Simulation summary

tetragonal Cs₂TeCl₄I₂ [I4/m] / GGA-PBEsol (remark: without LO-TO splitting) / highest optical phonon frequency at Γ 258 cm⁻¹
rutile titanium dioxide [P4₂/mnm] / PET-OMAD-S (machine-learned potential) / atomic volume 10 Å3/atom [experiment: volume 10.38 Å³/atom (diffraction)]
trigonal Zr₂PdNi₃Al₂ [P3m1] / optB86b-vdW / atomic volume 15 Å3/atom
hexagonal SrIr₅ [P6/mmm] / PET-OMat-S (machine-learned potential) / atomic volume 18 Å3/atom
orthorhombic Ba₂HfTiRh₂As₄ [C222] / LDA / density of states within about 0.2 eV of the Fermi energy 0.417 states/eV per atom
orthorhombic Zr₄CN [Cmmm], biaxial ε∥ = -1%, (010) plane / GGA-PBEsol / density of states within about 0.2 eV of the Fermi energy 0.623 states/eV per atom / strain energy per atom 3.890 meV per atom / average in-plane stress (σxx + σyy)/2 (tensile > 0) -3.873 GPa
rhombohedral In₂Ga₂As₃P [R3m] / PET-OMat-S (machine-learned potential) / formation enthalpy -0.2 eV per atom
orthorhombic MnW₃B₈ [Fmmm] / r2SCAN+rVV10 (remark: not the ground state) / formation enthalpy -0.2 eV per atom
La2CoNiO6 [R-3], +3.6% shear strain between [11-20] and [1-100] / HISS / largest single-site spin moment (m_max) 1.695 Bohr magnetons / strain energy per atom 3.565 meV per atom / shear stress τ 2.890 GPa
cubic titanium orthosilicate [F4̄3m] / LDA / VRH Poisson's ratio 0.402 / isotropic aggregate VP 9.047 km s⁻¹ / isotropic aggregate VS 3.670 km s⁻¹ / elastic-constant Debye temperature TD 453.4 K
Y3RhAl3Ge2 [P-62m] / MS2 / density of states within about 0.2 eV of the Fermi energy 0.271 states/eV per atom
trigonal Cd₇ZnTe₈ [P3m1] / HSE / theoretical minimum direct band gap 1.548 eV
Ti4SnPN2 [P-6m2] / r²SCAN / electrical resistivity at 300 K 32 μΩ-cm
tetragonal Sc₂FeCuCo₄C₂ [I4/mmm], pressure: 8 GPa / AM05 / density of states within about 0.2 eV of the Fermi energy 0.562 states/eV per atom
LiAuO2 [Cmcm] / revTPSS / conduction-band effective mass 0.82 mₑ
tetragonal SrZn₃Ga [I4mm] / r²SCAN / cell length a 4.348 angstrom / length of lattice vector c 10.62 angstrom / ρ 5.848 g/cm3 / average distance from each atom to its closest neighbor 2.721 angstrom
Al5Sb3Se3 [Pmm2], on the lattice of Al5As3Se3 / GGA-PBEsol (remark: doubtful: the gap is so narrow that the bands may be crossed or inverted) / theoretical minimum direct band gap 0.143 eV
monoclinic In₄Al₃P₆Sb [Cm] / r²SCAN / ε(0) 12
LaCoPoO6 [P312], +4.5% biaxial strain in the (0001) plane / GGA-PBEsol (remark: doubtful) / ε(0) 24
cubic Rb₂RuBr₆ [Fm3̄m] / GGA-PBEsol / net spin moment 0.2 μ_B/atom
hexagonal Sc₂PBi [P6₃/mmc], biaxial ε∥ = +0.5%, (112̄0) plane / r²SCAN / strain perpendicular to the (112̄0) plane -0.514 %
cubic Si₄GeC₃ [P4̄3m], biaxial ε∥ = +1.6%, (001) plane / r²SCAN (remark: without LO-TO splitting) / highest optical phonon frequency at Γ 655 cm⁻¹
tetragonal CdHgC₄N₄S₄ [I4̄] / r²SCAN / average ε∞ 3.424 / long-wavelength index of refraction (isotropic average) 1.850 / extraordinary minus ordinary refractive index -0.208 [experiment: refractive index 1.9543 (single crystal, at 706.5 nm, in the basal plane, 293 K)]
monoclinic ZnCdSn₃O₈ [Cm], [010] axis strained by +1.5%, remaining dimensions unchanged / r²SCAN (remark: without LO-TO splitting) / highest optical phonon frequency at Γ 661 cm⁻¹
Nb2AlSiGe [Imm2] / r2SCAN+SOC / density of states within about 0.2 eV of the Fermi energy 0.436 states/eV per atom
InGaAl2P4 [P3m1] / PET-MAD-S 1.6 (machine-learned potential) / atomic volume 22 Å3/atom
tetragonal CdCrSn [P4/nmm] / HSE / theoretical Eg 0.0 eV
monoclinic Sr₃AgPd₂Zn₃Ga₃ [Cm] / HSE (remark: doubtful) / mixing energy relative to SrPdZnGa and SrAgZnGa in the R3m structure 6.885 meV per atom
orthorhombic HgZn₂SeTe₂ [Imm2], -0.5% uniaxial strain parallel to [010] / GGA-PBEsol / lowest Γ-point phonon frequency excluding acoustic modes (imaginary reported as negative) 28.69 cm⁻¹
rhombohedral magnesium cyanamide [R3̄m], pressure: 16 GPa / GGA-PBEsol / atomic volume 10 Å3/atom
MgCdSi2Sb4 [I-4] / LDA / atomic volume 29 Å3/atom
monoclinic ScLu₂AlO₆ [C2/m] / GGA-PBEsol / atomic volume 11 Å3/atom